Simulation summary

| formula | symmetry | system | method | remark | result | measured |
|---|---|---|---|---|---|---|
| Ga3B2P3Sb2 | R3m | - | DFT-PBEsol | - | minimum optical phonon frequency ω_min at the Γ point (imaginary modes negative) 35.99 cm-1 | - |
| Pd3Cd | Pmm2 | - | DFT-HSE06 | - | D(E) averaged from about 0.2 eV below to about 0.2 eV above EF 0.374 states/eV per atom; avg. Fermi velocity vF 5.149 10⁵ m/s | - |
| Sr5Al | R32 | lattice fixed to that of Sr5Mg | MS-B86bl | doubtful: the average over energy may be far from the value at the Fermi level itself, and can even change the other way | D(E) averaged from about 0.2 eV below to about 0.2 eV above EF 1.200 states/eV per atom | - |
| OsSi2 | Fm-3m | - | AM05 | - | D(E) averaged from about 0.2 eV below to about 0.2 eV above EF 0.644 states/eV per atom; avg. Fermi velocity vF 6.476 10⁵ m/s | - |
| Ti6Al2As | P-62m | lattice fixed to that of Ti6Ga2As | DFT-r2SCAN | - | phonon contribution to the basal-plane electrical resistivity at room temperature 152.2 μΩ-cm; phonon contribution to the c-axis resistivity at room temperature 23.61 μΩ-cm; total EPC strength λ 0.489; electron mean free path λ (300 K) 3.027 nm | - |
| rutile GeO2 | - | - | rigid-ion Morse (force field) | - | volume per atom 9 Å³/atom | volume = 9.26 Å³/atom (diffraction) |
| NaBa2TlI6 | R3 | - | PBEsol+D3 | - | computed band-gap energy 3.8 eV | - |
| NaBaAgSnSe4 | I-4 | - | SevenNet-0 (machine-learned potential) | - | incompressibility 27 GPa | - |
| TiNbMo4 | P-3m1 | - | DFT-HSE06 | - | minimum optical phonon frequency ω_min at the Γ point (imaginary modes negative) 177.1 cm-1 | - |
| CaIn2SnO6 | R3 | - | MACE-MPA-0 (machine-learned potential) | without LO-TO splitting | highest-frequency Γ mode without LO–TO splitting 575 cm-1 | - |
| CsLiTeBr5Cl | P1 | - | DFT-PBEsol | - | shear sound speed (polycrystalline) 1.124 km s⁻¹; Debye temperature from elastic constants 112.7 K | - |
| Co2FeZn | P4/mmm | - | BLYP | - | total magnetic moment per atom 1.3 μ_B/atom | - |
| Pd2Au3In3 | P-62m | - | DFT-r2SCAN | - | D(E) averaged from about 0.2 eV below to about 0.2 eV above EF 0.224 states/eV per atom | - |
| ZrCuPdAl | F-43m | lattice fixed to that of ZrIrPdAl | DFT-PBEsol | - | total EPC strength λ 0.623; electron mean free path λ (300 K) 3.791 nm | - |
| Pd2Cd5Ag | Cmmm | - | DFT-r2SCAN | - | D(E) averaged from about 0.2 eV below to about 0.2 eV above EF 0.304 states/eV per atom | - |
| IrCoCu2Al4 | Cmm2 | - | PET-OMat-S (machine-learned potential) | without LO-TO splitting | highest-frequency Γ mode without LO–TO splitting 498 cm-1 | - |
| Zr3TaN | Pm-3m | - | DFT-HSE06 | - | computed band-gap energy 0.0 eV | - |
| CaRh2GaSi | I4mm | at 5 GPa | DFT-r2SCAN | without LO-TO splitting | highest-frequency Γ mode without LO–TO splitting 391 cm-1 | - |
| B20 RuSi | - | uniaxially strained by -1% along [110] | SOGGA11 | without LO-TO splitting | highest-frequency Γ mode without LO–TO splitting 440 cm-1 | - |
| CuAgB2S2Se2 | C2 | - | DFT-PBEsol | - | formation energy -0.2 eV atom⁻¹ | - |
| MoTe3S8 | R-3m | - | r2SCAN+rVV10 | - | volume per atom 24 Å³/atom | - |
| MoCu3 | Pm-3m | lattice fixed to that of MoZn3 | MN15-L | - | total magnetic moment per atom 1.0 μ_B/atom | - |
| Al2B3N5 | R3m | ε_biax = -1.5% in the (0001) plane | PET-MAD-S 1.6 (machine-learned potential) | - | orientation-averaged phonon thermal conductivity at room temperature 126.1 W/mK; lattice thermal conductivity perpendicular to the c axis at room temperature 157.0 W/mK; κph ∥ c at room temperature 64.23 W/mK; direction-averaged lattice contribution to the thermal conductivity at room temperature with every element isotopically pure 133.1 W/mK | - |
| SrCaSe6 | P-4 | - | DFT-PBEsol | - | volume per atom 24 Å³/atom | - |
| Ni3Bi | Fmmm | - | DFT-PBEsol | - | volume per atom 13 Å³/atom | - |
| LuNbO4 | Cmc21 | - | r2SCAN+rVV10 | - | volume per atom 13 Å³/atom | - |
| MgY2N | P63/mmc | - | PET-OMat-S (machine-learned potential) | - | volume per atom 22 Å³/atom | - |
| Ba2ZnCuP2 | P-6m2 | - | DFT-r2SCAN | - | D(E) averaged from about 0.2 eV below to about 0.2 eV above EF 0.406 states/eV per atom; spin polarisation in the vicinity of the Fermi level -8.55 %; largest on-site spin moment 0.057 μB; ħω_p (directional average) 2.595 eV; Drude ħω_p (ab-plane component) 3.054 eV; c-axis unscreened plasma energy 1.241 eV | - |
| Ta3W2Mo | P2/m | - | HISS | - | computed band-gap energy 0.0 eV | - |
| MgZr3C | Pm-3m | - | MACE-MPA-0 (machine-learned potential) | - | incompressibility 113 GPa | - |
| SrCd2Br5Cl | Cm | - | DFT-r2SCAN | - | formation energy -1.6 eV atom⁻¹ | - |
| ordered IrIn0.5Ga0.5 | P4/mmm | - | HSE12s | - | computed band-gap energy 0.0 eV | - |